Task: estimate the DFT-PBEsol result for a two-dimensional structure of SnGePCl.
Answer: computed energy band gap 1.1 eV

Q: What does PBE+D3 give for orthorhombic CuAlTe2 in Amm2?
A: The volume per atom is 25 Å3/atom.

Task: estimate the HSEsol result for orthorhombic YSc2InN4 in Pmm2 (+0.8% biaxial strain in the (001) plane).
Answer: computed lowest direct band-gap energy E_dir 1.762 eV

Task: estimate the DFT-PBE result for CdZnMo2O8 in P2 (+0.8% biaxial strain in the (100) plane) (remark: doubtful).
Answer: directionally averaged hole effective mass (harmonic mean) 1.149 m_0

Q: What does DFT-PBEsol give for trigonal YAlN2 in P3m1?
A: The C13 is 113.8 GPa, the C33 is 206.0 GPa, the C44 is 34.95 GPa, the Poisson's ratio ν_H in the Hill approximation is 0.360, the longitudinal acoustic velocity (polycrystalline average) is 6.778 km s⁻¹ and the aggregate shear-wave velocity V_S is 3.165 km s⁻¹.

Q: What does WC give for a two-dimensional structure of MoZrTaTe6?
A: The vacuum work function is 4.7 eV.

Task: estimate the DFT (LDA) result for rhombohedral Ga4Al3P7 in R3m.
Answer: computed energy band gap 1.4 eV

Q: What does DFT-PBEsol give for monoclinic KH2PO3Te in Cm?
A: The calculated density is 3.162 g/cm^3, the avg. NN distance r_NN is 1.568 Å, the unit cell dimension a is 6.661 Å, the lattice constant b is 6.381 Å, the lattice parameter c is 6.429 Å and the β angle of the conventional unit cell is 107.8 degrees.

Task: estimate the DFT-r2SCAN result for monoclinic Ti3Mo4 in C2/m.
Answer: average nearest-neighbor distance at the 14-coordinate Ti site 2.933 Å

Task: estimate the B3LYP result for trigonal ordered Mo0.5W0.5S0.5Se1.5 in P3m1 (+1.5% uniaxial strain along [0001]).
Answer: computed lowest direct band-gap energy E_dir 1.812 eV

Task: estimate the DFT-r2SCAN result for orthorhombic Cd3TeS2 in Cmc21 (+3.6% uniaxial strain along [100], other dimensions held).
Answer: computed energy band gap 1.3 eV

Q: What does MACE-MPA-0 (machine-learned potential) give for V2Al5 in P4/mbm (+1% uniaxial strain along [100])?
A: The volume per atom is 16 Å3/atom.

Task: estimate the PET-MAD-S 1.6 (machine-learned potential) result for a sheet of C (+1% uniaxial strain in its plane, at right angles to a shortest lattice vector).
Answer: strain energy per atom 2.332 meV/atom and σ_2D (uniaxial, tensile positive) 2.871 N/m

Q: What does SevenNet-l3i5 (machine-learned potential) give for trigonal HfMoN2 in P-3m1 (remark: without LO-TO splitting)?
A: The highest optical phonon frequency at Γ is 553 cm^-1.

Q: What does DFT-r2SCAN give for trigonal VSnS4 in P3m1 (remark: doubtful: it includes the strain energy of another functional's geometry)?
A: The heat of formation is -0.7 eV/atom.

Q: What does DFT-r2SCAN give for a two-dimensional structure of YCl?
A: The vacuum work function is 4.7 eV.

Task: estimate the PET-OMat-S+D3(BJ) (machine-learned potential) result for trigonal ZrSiC2 in P3m1 (P3m1 order with 12% unlike pairs).
Answer: volume per atom 13 Å3/atom

Q: What does DFT-r2SCAN give for Mo6PbS8 in R-3 (+2.4% biaxial strain in the (0001) plane) (remark: doubtful)?
A: The electronic DOS in a window of about ±0.4 eV centered on the Fermi energy is 0.493 states/eV per atom.

Task: estimate the DFT-PBE result for monoclinic GaAl5PSb4As in Pm.
Answer: electron effective mass m* 0.12 m_0

Q: What does PBEsol+D3 give for AlN?
A: The volume per atom is 10 Å3/atom.
Experimentally, it has a volume of 10.43 Å³/atom (diffraction).

Q: What does MACE-MPA-0 (machine-learned potential) give for cubic SrBaDySbO6 in F-43m?
A: The volume per atom is 15 Å3/atom.

Task: estimate the DFT-PBEsol result for alpha-NaBH4 in F-43m.
Answer: static ε_r 8

Q: What does DFT-r2SCAN give for rock-salt InAs?
A: The volume per atom is 23 Å3/atom.
Measurements on InAs (F-43m) find a volume of 27.79 Å³/atom (diffraction).

Q: What does MACE-MPA-0 (machine-learned potential) give for Co3Ni4Cu in P3m1 (-3% biaxial strain in the (10-10) plane)?
A: The strain energy per atom is 23.25 meV/atom and the mean in-plane stress σ_∥ (positive = tensile) is -11.87 GPa.